Calculated properties

At the DFT (r2SCAN) level, ZrIrZn (space group Cmcm, orthorhombic) shows an average volume per atom of 17.1 Å^3/atom. At the DFT (r2SCAN) level, layered lithium cobalt dioxide (space group R-3m, rhombohedral) shows a calculated density of 5.12 g/cm^3, an energy above the lowest-energy combination of other phases of -52 meV per atom and an E_coh of 4.75 eV atom⁻¹. Measurements on it find a density of 5.2 g/cm³ (α-NaFeO2 type, theoretical (fully dense) value). At the DFT (r2SCAN) level, MoTe (space group P63/m, hexagonal) shows a calculated density of 6.37 g/cm^3, an energy above the lowest-energy combination of other phases of -12 meV per atom and an E_coh of 4.23 eV atom⁻¹. At the DFT (r2SCAN) level, AgAsSe (space group Pbcn, orthorhombic) shows a calculated density of 5.70 g/cm^3, an energy above the lowest-energy combination of other phases of 22 meV per atom and an E_coh of 2.85 eV atom⁻¹. At the DFT (PBEsol) level, Cr5B2P (space group I4/mcm, tetragonal) shows an elastic shear modulus of 159.8 GPa and a Young's modulus (Y) of 405 GPa. According to DFT (r2SCAN), Nb4AlC2 (space group Cmcm) has a B_0 of 215 GPa. According to DFT (r2SCAN), the (1 1 0) τ-Co20Al3B6 surface has a surface energy σ of 2.53 J m-2. At the r2SCAN+rVV10 level, NaPtAlO4 (space group Imma, orthorhombic) shows a ΔH_f of -1.76 eV atom⁻¹. At the r2SCAN+rVV10 level, KNaS2O7 (space group P-1) shows an average volume per atom of 13.4 Å^3/atom. Experiment gives KNaS2O7 (P-1) a volume of 14.00 Å³/atom (diffraction). At the DFT (r2SCAN) level, ZrFeCo (space group Imma, orthorhombic) shows a calculated density of 7.89 g/cm^3, an energy above the lowest-energy combination of other phases of 47 meV per atom, an E_coh of 5.24 eV atom⁻¹ and a DOS at the Fermi level of 0.73 per eV per atom. At the DFT (r2SCAN) level, Mg2Pt4Si3 (space group Cmce, orthorhombic) shows a B_0 of 167 GPa. At the DFT (r2SCAN) level, Cu3Au-type Pt3In shows a ΔH_f of -0.43 eV atom⁻¹. According to diffusion Monte Carlo on cohesion (with LDA's fixed nodes), BaTeS3 (space group Pnma, orthorhombic) has a cohesive energy E_coh from diffusion quantum Monte Carlo of 3.61 eV atom⁻¹. At the r2SCAN+U level, Cu5FeO8 (space group P-1) shows a calculated density of 5.40 g/cm^3, an energy above the lowest-energy combination of other phases of 150 meV per atom and a DOS at the Fermi level of 0.08 per eV per atom. According to the RPA on a second structure type (on r2SCAN's orbitals), ZrAgIn (space group F-43m) has a random phase approximation (RPA) energy difference, ZrBeSi prototype minus this structure of -137 meV per atom. At the DFT (r2SCAN) level, O'3-sodium nickel dioxide (space group C2/m, monoclinic) (species: O2) shows a decomposition energy per O2 released of 3.86 eV per molecule and a first-step weight loss due to O2 release of 5.3 %. According to hybrid DFT (HSE06), Ca3Si8P14 (space group P21/c, monoclinic) has a calculated band gap E_g of 1.52 eV. At the r2SCAN+rVV10 level, SbSe2 (space group Cmc21) shows a net magnetization of 0.00 μB/atom. According to r2SCAN+rVV10, the (0001) KNa2YBr6 surface (space group R3, rhombohedral) has a surface energy σ of 0.19 J m-2. At the HSE06, without spin-orbit coupling level, LiSiB (space group F-43m, cubic) shows a calculated cell absorber E_g of 0.68 eV. According to r2SCAN+DMFT at 600 K with a fixed double counting, paramagnetic, YNiAl2 (space group Cmcm, orthorhombic) has a band gap of the paramagnetic state from DMFT of 0.0 eV, a correlation-induced mass enhancement calculated with DMFT of 1.00, a γ_DMFT per f.u. of 3.7 mJ/(mol K²), a highest DMFT-calculated instantaneous local moment along the quantization axis of 0.95 Bohr magnetons and a maximum single-axis long-lived local moment of the paramagnetic phase from DMFT of 0.00 Bohr magnetons. According to DFT (r2SCAN), YAl3Ge3 (space group R-3) has an elastic shear modulus of 45 GPa and a Young's modulus (Y) of 109 GPa. According to DFT (r2SCAN), InSbS4 (space group I-4, tetragonal) has a B_0 of 14 GPa. At the DFT (r2SCAN) level, the (0 0 1) Y3Ni3Ga8 surface (space group Cm, monoclinic) (nonmagnetic calculation) shows a surface energy σ of 1.22 J m-2.